Formula & Space group & Case & Theory & Remark & Result & measured \\
\hline
YSc$_5$N$_6$ & C2/m & under uniaxial strain of +3% in the [100] direction, other dimensions fixed & PBEsol & - & average distance from each atom to its closest neighbor 2.241 Å; shortest Y–neighbor distance in the first coordination shell 2.330 Å; longest center-to-vertex distance in the Y coordination polyhedron 2.398 Å & - \\
Pt$_2$Ti$_2$GeSi & Pmn2$_1$ & uniaxial strain ∥ [010]: +1% & r²SCAN & - & a-axis lattice constant 3.820 Å; b 6.463 Å; lattice constant c 7.415 Å; volumetric mass density 10.64 g/cc; average distance from each atom to its closest neighbor 2.495 Å; shortest Ti–neighbor distance in the first coordination shell 2.649 Å & - \\
h-BN & P63/mmc & -2.4% uniaxial strain along [11-20] & revPBE & - & conduction-band effective mass 0.52 m0 & - \\
InSr2VO6 & P4/mmm & - & TPSS & - & D(E) averaged from about 0.2 eV below to about 0.2 eV above E$_F$ 0.081 states/eV per atom & - \\
Li4Cl3Br & Cmmm & -2% uniaxial strain along [100] & PET-OMAD-S (machine-learned potential) & - & average volume per atom 17 Å^3/atom & - \\
ordered W$_{0.5}$Mo$_{0.5}$ & Cmmm & uniaxial strain ∥ [001]: +1.5% & PBE & - & lowest q = 0 optical phonon frequency ν$_{opt}$ (minus sign if imaginary) 131.5 cm^-1 & - \\
AlIn$_2$Sc$_3$N$_6$ & P3m1 & biaxial ε$_∥$ = +1.5%, (0001) plane & LDA & - & calculated band-gap energy 0.7 eV & - \\
bcc Fe & Im-3m & - & WC & - & net magnetization 2.1 μB/atom & saturation moment per atom 2.2 μB (bcc) \\
cubic perovskite cesium cadmium fluoride & - & uniaxial strain ∥ [001]: +3.6% & GLLB-SC & doubtful & direction-averaged hole mass m$_h$ (harmonic mean) 1.135 m0 & - \\
ScIn$_5$N$_6$ & Pmm2 & - & MACE-MPA-0 (machine-learned potential) & - & bulk modulus B$_0$ 111 GPa & - \\
tin nitride (Sn$_3$N$_4$) & I$\bar{4}$3d & - & PBE0@PBE & - & calculated band-gap energy 1.1 eV & Sn3N4 (γ, spinel, Fd-3m): band gap 1.55 eV \\
NiCdSeTe & Cm & - & HSE06 & - & calculated band-gap energy 0.0 eV & - \\